Q: What does r2SCAN meta-GGA give for AlTaO4 in #88?
A: The total (electronic + ionic) dielectric constant is 20.6.

Q: What does r2SCAN meta-GGA give for Ti5Ge2N8 in R-3m?
A: The density is 5.29 g cm⁻³, the decomposition energy (negative if stable) is 40 meV atom⁻¹, the cohesion energy is 5.96 eV/atom and the D(EF) is 0.32 per eV per atom.

Q: What does r2SCAN+rVV10 give for Rb3Cu5Se5 in #129?
A: The energy width ΔE of the transparent range above the lowest plasmon resonance is 0.58 eV, the hyperbolic bandwidth is 0.17 eV, the C* value in CIELAB colour space is 7, the L* is 52, the a* value is 0.00 and the color coordinate b* is 7.

Q: What does r2SCAN+rVV10 give for Sr3TiNb4O15 in Pc?
A: The net magnetic moment μ is 0.00 μB/atom.

Q: What does r2SCAN meta-GGA give for the (10-12) surface of Co3Ru in P-6m2?
A: The surface formation energy is 2.40 J m-2.

Task: estimate the r2SCAN+rVV10 result for the (0 0 1) surface of In2Al3Sb5 in #119.
Answer: surface formation energy 0.78 J m-2

Task: estimate the a symmetry test for piezoelectricity result for GdFeO3 in Pnma.
Answer: maximum electromechanical coupling coefficient k_t² 0.0 %, largest d33 over all crystal orientations 0.0 pC/N, unsigned longitudinal piezoelectric modulus d in the c direction 0.0 pC/N, maximum longitudinal piezoelectric stress coefficient 0.00 C m⁻², maximum e31,f 0.00 C m⁻² and maximum piezoelectric voltage constant g33 0.0 mV m/N

Task: estimate the r2SCAN+rVV10 with independent particles and HSE06's gap, where absorption reaches 1 per μm result for Rb2Cu2SeS in #187.
Answer: photon energy at α = 1 × 10⁴ cm⁻¹ 1.25 eV

Task: estimate the r2SCAN+rVV10 result for the (1 0 2) surface of La2BiO2 in #139.
Answer: surface formation energy 0.89 J m-2

Q: What does r2SCANh give for BaGa2O4 in #162?
A: The net magnetic moment μ is 0.00 μB/atom.

Task: estimate the HSE06+D3 result for InSiTe3 in #148.
Answer: calculated energy gap 1.18 eV

Task: estimate the r2SCAN+rVV10 result for Pb6CdTe7 in #148.
Answer: shear modulus of elasticity 23 GPa and E 59 GPa

Q: What does r2SCAN+U give for FeCrO3 in #161?
A: The shear modulus of elasticity is 108 GPa and the E is 279 GPa.

Q: What does AMSET without the carriers' screening of phonons (r2SCAN's bands fitted to HSE06's, with spin-orbit coupling) give for alpha-SnWO4?
A: The μh (AMSET, 600 K) is 1 cm² V⁻¹ s⁻¹, the (S²σ)_max for hole doping (AMSET, T = 600 K) is 3.5 μW/(cm K²), the thermoelectric power from AMSET for 10¹⁹ holes/cm³ at 600 K is 544 μV/K, the figure of merit zT at 600 K and optimal hole doping, using an assumed value of κl is 0.19, the AMSET hole mobility along the second-best axis at 600 K is 1 cm² V⁻¹ s⁻¹ and the Fröhlich scattering rate for holes in the pristine material at 600 K is 602.9 per ps.

Task: estimate the r2SCAN meta-GGA result for CeAlBO5 in C2/c.
Answer: shear modulus of elasticity 85.4 GPa and E 224 GPa

Task: estimate the r2SCAN+rVV10 result for the (13-1) surface of Cs6SBr in C2/m (remark: perhaps lowered by a distortion).
Answer: surface formation energy 0.13 J m-2

Task: estimate the rev-vdW-DF2 result for B2F4 in P21/c.
Answer: V/N 13.6 Å³ per atom
When it is measured, the volume is 14.07 Å³/atom (diffraction).

Task: estimate the DD-RSH-CAM with spin-orbit coupling result for CsSrH3 in Pm-3m.
Answer: calculated energy gap 5.33 eV

Q: What does r2SCAN meta-GGA give for Li3MgGeP3 in #11 (non-spin-polarized)?
A: The V/N is 18.6 Å³ per atom.

Q: What does r2SCAN+rVV10 give for Lu3Cu3Sb4 in I-43d?
A: The calculated energy gap is 0.52 eV.

Task: estimate the r2SCAN meta-GGA result for LaTa2O5N in #4.
Answer: formation energy per atom -3.05 eV/atom

Task: estimate the r2SCAN meta-GGA result for RbBaSb in P63/mmc (temperature: 300).
Answer: maximum directional lattice thermal conductivity at room temperature from the Boltzmann transport equation with r2SCAN 1.01 W m⁻¹ K⁻¹, average lattice thermal conductivity κL at room temperature without isotope scattering (Boltzmann transport equation, r2SCAN) 0.98 W m⁻¹ K⁻¹, four-phonon contribution to the total scattering rate of heat-carrying phonons at room temperature (BTE, r2SCAN) 16.0 %, phonon mean free path at 50% cumulative lattice thermal conductivity at room temperature (BTE, r2SCAN) 9.6 nm, r2SCAN phonon thermal conductivity in the a direction at room temperature from Boltzmann transport theory 0.96 W m⁻¹ K⁻¹ and component of the lattice thermal conductivity tensor along b at room temperature (DFT-r2SCAN, BTE) 0.96 W m⁻¹ K⁻¹

Q: What does r2SCAN+rVV10, with independent particles give for MgPtBi in #216?
A: The extinction coefficient k of the film at 193 nm is 1.90, the Re(ñ) of the film at 193 nm is 1.76 and the absorber thickness for OD = 3 at λ = 193 nm is 56 nm.

Q: What does HSE06 with spin-orbit coupling where it matters, at 300 K give for SrCdO2 in #227?
A: The conduction-band DOS effective mass from HSE06 is 0.29 m_0.

Q: What does r2SCAN meta-GGA give for the (001) surface of Nb9Bi in P4/mmm?
A: The surface formation energy is 0.60 J m-2.

Task: estimate the Boltzmann equation in PET-MAD, on a structure that the potential relaxed and DFT didn't result for BaTe in #225 (temperature: 300, grain: 50).
Answer: mean phonon thermal conductivity κph at room temperature from the Peierls-Boltzmann equation with a learned interatomic potential 7.84 W m⁻¹ K⁻¹, largest eigenvalue of the κl tensor at room temperature (MLIP + BTE) 7.84 W m⁻¹ K⁻¹, lattice contribution to the thermal conductivity at room temperature, minimized over direction (Boltzmann equation, ML interatomic potential) 7.84 W m⁻¹ K⁻¹, max/min LTC anisotropy at room temperature (MLIP-BTE) 1.00, mean lattice contribution to the thermal conductivity at room temperature with all elements monoisotopic (Boltzmann equation, machine-learnt potential) 8.00 W m⁻¹ K⁻¹ and average phonon linewidth as a percentage of frequency at room temperature from a BTE calculation with a machine learning potential (MLP) 1.11 %

Task: estimate the HSE06 hybrid DFT result for Zr3SnO8 in Pc.
Answer: calculated energy gap 5.13 eV

Task: estimate the r2SCAN+rVV10 result for the (010) surface of CuS2 in Pnnm.
Answer: surface formation energy 0.48 J m-2

Task: estimate the r2SCAN meta-GGA result for PbTiO3 in P63mc.
Answer: net magnetic moment μ 0.00 μB/atom

Q: What does HSE06 hybrid DFT give for BaLaSbSe in P4/mmm?
A: The V/N is 35.8 Å³ per atom.

Task: estimate the G0W0@r2SCAN result for Y3InO4Br2 in P4/mmm (gap: G0W0).
Answer: minimum vertical gap from one-shot GW before the excitonic correction 2.75 eV

Task: estimate the r2SCAN meta-GGA result for Ga3Al3O8 in #8.
Answer: decomposition energy (negative if stable) 50 meV atom⁻¹